DFT results

hybrid DFT (HSE06) run on beta-Sn, biaxial ε∥ = +1%, (110) plane finished: volume per atom = 27.7 Å^3/atom [measured: unstrained Sn (I41/amd): volume 27.06 Å³/atom (298 K, diffraction)]
DFT (r2SCAN) run on Mn3Ga (space group Fm-3m) (remark: without LO-TO splitting) finished: highest Γ-point phonon frequency = 218 cm⁻¹
r2SCAN+rVV10 run on gamma-GeTe (space group Pnma), +1% biaxial strain in the (001) plane finished: unit-cell parameter a = 12.16 angstrom, lattice constant b = 4.223 angstrom, c-axis lattice parameter = 4.279 angstrom, crystallographic density Dx = 6.053 g/cm³, mean NN distance = 2.821 angstrom, shortest center-to-vertex distance in the Te coordination polyhedron = 2.821 angstrom [measured: unstrained GeTe (R3m): density 6.14 g/cm³]
r2SCAN+D3(BJ) run on Ti₆TeSe₃ (space group Amm2, No. 38) finished: avg. distance from Se to its 5 NNs = 2.595 angstrom
DFT-PBEsol run on MgCdSSe (space group P6₃mc, No. 186) finished: direction-averaged hole mass mh (harmonic mean) = 0.347 m0, VRH shear modulus G = 16.01 GPa, Young's modulus (Voigt–Reuss–Hill average) = 43.67 GPa, elastic constant C11 = 76.41 GPa, elastic constant C12 = 45.70 GPa
PBEsol+DMFT run on LaNi₂Si (space group R3̄m, No. 166) finished: largest long-lived d-shell local moment in the paramagnetic state = 0.058 Bohr magnetons, max. d-shell μ_inst = 0.990 Bohr magnetons, quasiparticle mass renormalization = 1.169
PET-OMAD-S (machine-learned potential) run on Mg₄TeO₇ (space group R3, No. 146) finished: highest phonon frequency at q = 0 for the cell used in the calculation = 784.9 cm⁻¹
DFT-PBEsol run on Hg₂MnZnS₂Se₂ (space group P1, No. 1), biaxial ε∥ = +3%, (001) plane finished: computed band-gap energy = 0.29 eV